DFT results

AM05 predicts that ZrTiSi2 [Pmn21] has a density of states within about 0.4 eV of the Fermi energy of 0.383 states/eV per atom.
r²SCAN gives hexagonal RuOs [P-6m2] (periodic 1/1 multilayer) a density of states within about 0.4 eV of the Fermi energy of 0.683 states/eV per atom, an orientationally averaged unscreened plasma frequency of 8.608 eV, an ab-plane unscreened plasma frequency of 8.200 eV, a c-axis Drude plasma frequency of 9.372 eV, a (ρλ)_avg over directions of 5.136 10⁻¹⁶ Ω m² and an in-plane ρλ product of 5.803 10⁻¹⁶ Ω m².
PET-MAD-S 1.6 (machine-learned potential) gives monoclinic TaWGeSi3 [Cm] a formation energy from the elements of -0.24 eV per atom.
PBE+D3(BJ) gives a two-dimensional structure of NbS2 a WF of 6.06 eV.
r²SCAN predicts that orthorhombic Li2Al3Ag3 [Pmmn] (periodic 2/2 multilayer) has a formation energy from the elements of -0.15 eV per atom.
LDA gives tetragonal PbSnSTe [P4/mmm] a formation energy from the elements of -0.33 eV per atom.
vdW-DF2 gives hexagonal SbTaC2 [P63mc] a computed bandgap energy of 0.00 eV.
SevenNet-0 (machine-learned potential) gives trigonal Au2AlPbO4 [P-3m1] (periodic 1/1 multilayer) a Debye temperature from elastic constants of 231.4 K.
PBEsol+D3(BJ) gives zinc-blende GaP [F-43m] a computed bandgap energy of 1.47 eV. In experiments on it, the band gap is 2.26 eV (300 K).
PBE gives orthorhombic ZnTiCSe [Pmm2] a computed bandgap energy of 0.00 eV.
PBEsol gives orthorhombic CoNiSi2 [Pmm2] a net magnetization of 0.06 μB/atom.
PET-MAD-S 1.6 (machine-learned potential) predicts that tetragonal ordered AlSb0.5As0.5 [P-4m2] (periodic 1/1 multilayer) has an atomic volume of 26.1 Å³ per atom.
PET-MAD-S 1.6+D3(BJ) (machine-learned potential) predicts that a sheet of Bi2S3 (two layers, turned 180°, S over Bi) has an adhesion energy between the two layers of 0.322 J m-2.
PET-OMAD-S (machine-learned potential) gives trigonal Ga3SbAs2 [P3m1] an atomic volume of 24.6 Å³ per atom.
AM05 gives AlInGa2Sb4 [P222] (1 + 1 superlattice) (remark: doubtful: it includes the strain energy of another functional's geometry) a formation energy from the elements of 0.03 eV per atom.
r2SCAN+SOC predicts that CsRbBr2 [P4/mmm] (1 + 1 superlattice) has a CBM effective mass of 0.33 m_0.
PBEsol predicts that rhombohedral Mg4S2TeSe [R3m] (periodic 1/1 multilayer) has a calculated density of 2.953 g cm⁻³, an average nearest-neighbor distance ⟨dNN⟩ of 2.507 Å, an a of 4.173 Å, a lattice parameter c of 41.16 Å, an avg. distance from Te to its 4 NNs of 2.717 Å and an avg. distance from Se to its 4 NNs of 2.565 Å.
PBE gives CdHgTe2 [P2] (2 + 2 superlattice) an avg. distance from Hg to its 2 NNs of 2.764 Å and an avg. distance from Cd to its 2 NNs of 2.836 Å.
r²SCAN predicts that a two-dimensional structure of WSeTe (bilayer, 0° twist, Te atop W) (remark: doubtful) has an electron affinity χ of 4.65 eV.
HSE06+D3(BJ) gives a two-dimensional structure of Bi2SSe2 (bilayer, 0° twist, Se atop S) an electron affinity χ of 4.98 eV.
LDA+SOC gives a two-dimensional structure of WSSe (bilayer, 180° twist, Se on top of W) (remark: doubtful) an electron affinity χ of 5.01 eV.
PBE+D3(BJ) predicts that a two-dimensional structure of YCl has an a of 3.675 Å, an average nearest-neighbor distance ⟨dNN⟩ of 2.762 Å and a vertical distance between the top and bottom atoms of 6.365 Å.
PET-OMat-S (machine-learned potential) predicts that a two-dimensional structure of MnS2 (remark: not the ground state; doubtful: it includes the strain energy of another functional's geometry) has a formation energy from the elements of -0.59 eV per atom.
PBEsol gives orthorhombic OsAsP [P21212] (periodic 2/2 multilayer) a Debye temperature from elastic constants of 483.9 K.